Computed values

crystal  symmetry  expt.  method  remark  result
AgAl4InSe8  P-42m, no. 111  -  AK13  -  average high-frequency dielectric constant 5.196; directionally averaged long-wavelength refractive index 2.280
Cs2Cu2Cd2SeS3  Cm  -  DFT (PBEsol)  -  average high-frequency dielectric constant 5.325; directionally averaged long-wavelength refractive index 2.308
Rb5AuO2Te  P4/mmm, no. 123  -  DFT (PBEsol)  -  average high-frequency dielectric constant 3.485; directionally averaged long-wavelength refractive index 1.867
K2Sr2Ge2O7  P-3  -  DFT (PBEsol)  -  average high-frequency dielectric constant 3.020; directionally averaged long-wavelength refractive index 1.738; birefringence (n_e − n_o) -0.092
Li2B2Se3S  C2, no. 5  -  DFT (PBEsol)  -  average high-frequency dielectric constant 6.243; directionally averaged long-wavelength refractive index 2.499
LiGaO2  R3m, no. 160  LiGaO2 (Pna21): electronic permittivity = 3.017 (along c, ellipsometry), refractive index = 1.7534 (single crystal, at 470 nm, least principal value)  DFT (PBEsol)  doubtful  average high-frequency dielectric constant 3.795; directionally averaged long-wavelength refractive index 1.948
CsRbLi2Mo2O8  P3, no. 143  -  DFT (PBEsol)  -  average high-frequency dielectric constant 2.736; directionally averaged long-wavelength refractive index 1.654; birefringence (n_e − n_o) 0.004
Ba3CaTe4  P2/c, no. 13  -  DFT (PBEsol)  -  average high-frequency dielectric constant 6.450; directionally averaged long-wavelength refractive index 2.540
Sr5N2S2  C2/m, no. 12  -  DFT (PBEsol)  doubtful  average high-frequency dielectric constant 5.996; directionally averaged long-wavelength refractive index 2.449
CdSiAsP  I2_12_12_1, no. 24  -  DFT (PBEsol)  doubtful  average high-frequency dielectric constant 12.23; directionally averaged long-wavelength refractive index 3.498
Ca3MgNb2N6  P1  -  DFT (PBEsol)  -  average high-frequency dielectric constant 6.576; directionally averaged long-wavelength refractive index 2.564
Sr2PoS  P4/mmm, no. 123  -  SG4  -  average high-frequency dielectric constant 6.043; directionally averaged long-wavelength refractive index 2.458; birefringence (n_e − n_o) -0.050
CdZn3S2Se2  Cm, no. 8  -  SOGGA  doubtful  average high-frequency dielectric constant 6.933; directionally averaged long-wavelength refractive index 2.633
Al2AsSb  Pmc2_1, no. 26  -  HLE16  -  average high-frequency dielectric constant 8.769; directionally averaged long-wavelength refractive index 2.961
MgZn3Se2Te2  Cm, no. 8  -  r²SCAN+D3(BJ)-ATM  doubtful  average high-frequency dielectric constant 6.540; directionally averaged long-wavelength refractive index 2.557
Rb2KTcO4  I-4  -  DFT (PBEsol)  doubtful  average high-frequency dielectric constant 3.408; directionally averaged long-wavelength refractive index 1.846
Li2MgZrSeS3  Pm, no. 6  -  DFT (PBEsol)  doubtful  average high-frequency dielectric constant 8.438; directionally averaged long-wavelength refractive index 2.905
Ti2N2S  Cmc21  -  r²SCAN+D3(BJ)  -  average high-frequency dielectric constant 7.180; directionally averaged long-wavelength refractive index 2.680
Sr2AgSbO6  I4/m, no. 87  -  DFT (PBEsol)  doubtful  average high-frequency dielectric constant 7.573; directionally averaged long-wavelength refractive index 2.752
Al2InB3P3Sb3  P31m, no. 157  -  DFT (PBEsol)  doubtful  average high-frequency dielectric constant 11.29; directionally averaged long-wavelength refractive index 3.361
Sn3Ge3N8  Imm2  -  HLE16  doubtful  average high-frequency dielectric constant 6.939; directionally averaged long-wavelength refractive index 2.634
Ca5Bi2O2  P4/mmm  -  DFT (PBEsol)  doubtful  average high-frequency dielectric constant 11.51; directionally averaged long-wavelength refractive index 3.393
alpha-LiAlO2  R-3m, no. 166  LiAlO2 (phase not stated): refractive index = 1.606 (at 589 nm, along c)  DFT (PBEsol)  -  average high-frequency dielectric constant 3.113; directionally averaged long-wavelength refractive index 1.764; birefringence (n_e − n_o) -0.053
BaVAsO6  P312, no. 149  -  HLE16  -  average high-frequency dielectric constant 4.289; directionally averaged long-wavelength refractive index 2.071